{"formula": "cotunnite HfO2", "sg": "Pnma", "case": "+2% uniaxial strain along [010], other dimensions held", "xc": "HSE06", "onset of strong absorption (10 per μm) [eV]": 6.535, "reflectance at 589 nm [%]": 14.35, "refractive index at 589 nm": 2.219, "extinction coefficient at 589 nm": 0.000, "refractive index at 193 nm": 2.897, "extinction coefficient at 193 nm": 0.105, "experiment": "unstrained HfO2 (phase not stated): refractive index 1.95 (infrared)"}
{"formula": "ordered W0.75Mo0.25O3", "sg": "I4mm, no. 107", "case": "+2.4% uniaxial strain along [100]", "xc": "PBE0", "onset of strong absorption (10 per μm) [eV]": 3.153, "reflectance at 589 nm [%]": 18.52, "refractive index at 589 nm": 2.511, "refractive index at 193 nm": 2.229, "extinction coefficient at 193 nm": 1.620}
{"formula": "ScInC3N6", "sg": "Cm, no. 8", "case": "on the lattice of YScC3N6", "xc": "HSE06", "onset of strong absorption (10 per μm) [eV]": 3.722, "reflectance at 589 nm [%]": 15.37, "refractive index at 589 nm": 2.290, "extinction coefficient at 589 nm": 0.000, "refractive index at 193 nm": 1.955, "extinction coefficient at 193 nm": 1.037}
{"formula": "Pb5HgS3Te3", "sg": "P3m1, no. 156", "xc": "HSE06", "onset of strong absorption (10 per μm) [eV]": 1.344, "reflectance at 589 nm [%]": 50.38, "refractive index at 589 nm": 5.045, "extinction coefficient at 589 nm": 2.033, "refractive index at 193 nm": 1.187, "extinction coefficient at 193 nm": 1.577}
{"formula": "GeTiO3", "sg": "P4mm, no. 99", "case": "on the lattice of GeZrO3", "xc": "LAK", "onset of strong absorption (10 per μm) [eV]": 3.203, "reflectance at 589 nm [%]": 18.02, "refractive index at 589 nm": 2.475, "extinction coefficient at 589 nm": 0.000, "refractive index at 193 nm": 2.646, "extinction coefficient at 193 nm": 1.703}
{"formula": "ordered GeTe0.5S1.5", "sg": "C2, no. 5", "xc": "HSE06", "onset of strong absorption (10 per μm) [eV]": 3.200, "reflectance at 589 nm [%]": 19.71, "refractive index at 589 nm": 2.597, "extinction coefficient at 589 nm": 0.000, "refractive index at 193 nm": 2.046, "extinction coefficient at 193 nm": 1.779}
{"formula": "chalcopyrite CuBSe2", "xc": "GW (G0W0 from HSE06)", "onset of strong absorption (10 per μm) [eV]": 3.362, "reflectance at 589 nm [%]": 25.68, "refractive index at 589 nm": 3.054, "extinction coefficient at 589 nm": 0.000, "refractive index at 193 nm": 2.622, "extinction coefficient at 193 nm": 1.150}
{"formula": "MgC2", "sg": "P42/mnm", "case": "+0.8% biaxial strain in the (001) plane", "xc": "LDA", "onset of strong absorption (10 per μm) [eV]": 4.510, "reflectance at 589 nm [%]": 15.94, "refractive index at 589 nm": 2.329, "extinction coefficient at 589 nm": 0.000, "refractive index at 193 nm": 1.712, "extinction coefficient at 193 nm": 2.055}
{"formula": "ordered CdSe0.5S0.5", "sg": "Pmc21, no. 26", "xc": "HLE17", "onset of strong absorption (10 per μm) [eV]": 3.151, "reflectance at 589 nm [%]": 17.96, "refractive index at 589 nm": 2.454, "extinction coefficient at 589 nm": 0.182, "refractive index at 193 nm": 1.574, "extinction coefficient at 193 nm": 0.838, "experiment": "CdSe0.5S0.5 (alloy, P63mc): refractive index 2.35 (film, transmission)"}
{"formula": "ordered CuIn0.5Ga0.5S2", "sg": "I-42m, no. 121", "xc": "PBEsol", "onset of strong absorption (10 per μm) [eV]": 1.688, "reflectance at 589 nm [%]": 27.12, "refractive index at 589 nm": 2.964, "extinction coefficient at 589 nm": 0.744, "refractive index at 193 nm": 1.962, "extinction coefficient at 193 nm": 2.065}
{"formula": "Ca4HfPtO8", "sg": "P2/m, no. 10", "case": "-3% biaxial strain in the (010) plane", "xc": "PBEsol", "onset of strong absorption (10 per μm) [eV]": 3.175, "reflectance at 589 nm [%]": 17.10, "refractive index at 589 nm": 2.410, "extinction coefficient at 589 nm": 0.016, "refractive index at 193 nm": 2.270, "extinction coefficient at 193 nm": 1.123}
{"formula": "HfPtS3Te", "sg": "P3m1", "case": "+1.5% uniaxial strain along [0001]", "xc": "MN15-L", "onset of strong absorption (10 per μm) [eV]": 1.513, "reflectance at 589 nm [%]": 36.44, "refractive index at 589 nm": 3.412, "extinction coefficient at 589 nm": 1.417, "refractive index at 193 nm": 2.350, "extinction coefficient at 193 nm": 1.716}